SnBr2 in Pnma, -1.2% biaxial strain in the (001) plane
functional: rev-vdW-DF2
energy relative to the unstrained cell: 0.813 meV/atom
mean in-plane stress, positive in tension: -0.291 GPa

ZnCuSe2 in #26
functional: SevenNet-l3i5 (machine-learned potential)
shear modulus (Hill average): 13.48 GPa
Young's modulus (Hill average): 37.79 GPa

Ni3Ru3WTi in #25
functional: GGA-PBE
density of states within about 0.2 eV of the Fermi level: 0.960 states/eV per atom

CoNiRuTa in #47
functional: DFT-LDA
volume: 12.4 Å³/atom

c-BP
functional: DFT-LDA
mean electronic relative permittivity: 9.162
long-wavelength refractive index (mean over directions): 3.027
birefringence (extraordinary less ordinary index): 0.000
expt.: electronic permittivity = 8.2 (zinc-blende), refractive index = 3.32 (at 488 nm, 298 K, Brewster angle)

VTi3O8 in #65, +2.4% biaxial strain in the (001) plane
functional: GGA-PBEsol
largest spin moment on one atom: 0.812 μB
energy relative to the unstrained cell: 12.39 meV/atom
mean in-plane stress, positive in tension: 8.232 GPa

PtCo2Fe2 in #160
functional: EAM (force field)
elastic constant C44: 42.43 GPa
Poisson's ratio (Hill average): 0.369
longitudinal speed of sound in a polycrystal: 4.294 km/s
transverse speed of sound in a polycrystal: 1.955 km/s
elastic Debye temperature: 286.5 K

AlGaN2 in #156
functional: GGA-PBE
shear modulus (Hill average): 111.6 GPa
Young's modulus (Hill average): 277.6 GPa
elastic constant C11: 343.8 GPa
elastic constant C12: 115.3 GPa
elastic constant C13: 85.80 GPa

GaPtMn2 in #47, +2% uniaxial strain along [010]
functional: GGA-PBEsol
volume: 13.6 Å³/atom

TiSSe in #186, on the lattice of MoSSe
functional: DFT-LDA
computed band gap: 0.00 eV

Mg3Sb2P4 in #215, +3.6% biaxial strain in the (001) plane
functional: MACE-MPA-0 (machine-learned potential)
remark: without LO-TO splitting
top optical phonon: 276 cm-1

SnSi2 in #164
functional: PET-MAD-S 1.6 (machine-learned potential)
bulk modulus: 65 GPa

ReWS4, 2D form
functional: DFT-LDA
density of states within about 0.2 eV of the Fermi level: 0.576 states/eV per atom

GaB3N2Sb2 in #25
functional: r2SCAN meta-GGA
density of states within about 0.2 eV of the Fermi level: 0.089 states/eV per atom

rock-salt CaTe in #225
functional: PET-OMat-S (machine-learned potential)
volume: 32.8 Å³/atom
expt.: volume = 31.93 Å³/atom (diffraction)

rock-salt AlSb
functional: PET-MAD-S 1.6 (machine-learned potential)
bulk modulus: 57 GPa
expt.: AlSb (F-43m): bulk modulus = 58.2 GPa

AuCl in #138
functional: vdW-DF-C09
remark: doubtful
mean electron mass: 0.82 m_e

AgCrSi in #62
functional: GGA-PBE
volume: 15.5 Å³/atom

β′-ZnAg, -2% biaxial strain in the (001) plane
functional: GGA-PBE
remark: doubtful
energy relative to the unstrained cell: 3.799 meV/atom

GeHf2N4 in #11
functional: GGA-PBE
mean electron mass: 0.42 m_e

HgCdSSe in #25, +3.6% biaxial strain in the (001) plane, other dimensions held
functional: HSE06 hybrid DFT
computed smallest direct gap: 0.708 eV

Ti2HfSiO8 in #47, at 7.5 GPa
functional: GGA-PBE
hole mass (harmonic mean over directions): 2.170 m_e

MoSSe in #164, -4.5% biaxial strain in the (0001) plane
functional: GFN1-xTB (tight binding)
remark: doubtful: it relaxed to a cell whose proportions differ from the given one's by over 8%; without LO-TO splitting
top optical phonon: 387 cm-1
expt.: MoSSe (P3m1): highest zone-centre phonon = 442 cm⁻¹ (film, 1 layer, 10 K, Raman)

La3Mg in #221
functional: r2SCAN meta-GGA
volume: 33.8 Å³/atom